Calculated properties

Pb7Sn3 (C2/m); DFT-PBEsol; cell volume per atom: 29.0 Å³/atom
ordered Ta0.5Nb0.5Co3 (Fm-3m), ε_biax = +1% in the (110) plane; vdW-DF-cx; cell volume per atom: 11.7 Å³/atom
ScPtPdIn (Imm2); MACE-MPA-0 (machine-learned potential); cell volume per atom: 17.9 Å³/atom
SrZnPt2Sn (I-4m2); GAM; cell volume per atom: 23.0 Å³/atom
Ca3WO6 (C2/m), +3% uniaxial strain along [100]; PET-MAD-S 1.6+D3(BJ) (machine-learned potential); cell volume per atom: 13.1 Å³/atom [expt.: unstrained Ca3WO6 (P21/c): volume = 12.91 Å³/atom (diffraction)]
2H-SnS2; optPBE-vdW; cell volume per atom: 24.2 Å³/atom
hexagonal HfB2; MACE-MPA-0 (machine-learned potential); cell volume per atom: 10.0 Å³/atom [expt.: volume = 9.90 Å³/atom (diffraction)]
Sr2MgSb2 (Cmc21); r2SCAN+SOC; cell volume per atom: 34.3 Å³/atom
YNi2Si2 (I4/mmm), ε_biax = -2% in the (110) plane; PET-OMAD-S (machine-learned potential); cell volume per atom: 14.3 Å³/atom [expt.: unstrained YNi2Si2 (I4/mmm): volume = 14.97 Å³/atom (diffraction)]
Ga2AlP2As (P3m1), ε_biax = +3.6% in the (0001) plane; GFN1-xTB (tight binding); cell volume per atom: 23.5 Å³/atom
PbSe2 (Pa-3); DFT-r2SCAN; cell volume per atom: 31.5 Å³/atom
SnGeSSe (R3m), at p = 0.5 GPa; MACE-MPA-0 (machine-learned potential); cell volume per atom: 24.1 Å³/atom
Na2MgHgF6 (R3), ε_[1-100] = +1%, uniaxial; PET-MAD-S 1.6 (machine-learned potential); cell volume per atom: 13.3 Å³/atom
B4 MgSe, ε_biax = -1.5% in the (10-10) plane; r2SCAN+rVV10; cell volume per atom: 25.6 Å³/atom
Sc6AlGaSi4 (C2/m), ε_biax = -1.6% in the (001) plane; vdW-DF2; cell volume per atom: 19.1 Å³/atom
PrIrPt (Imma); MS-PBEl; cell volume per atom: 18.5 Å³/atom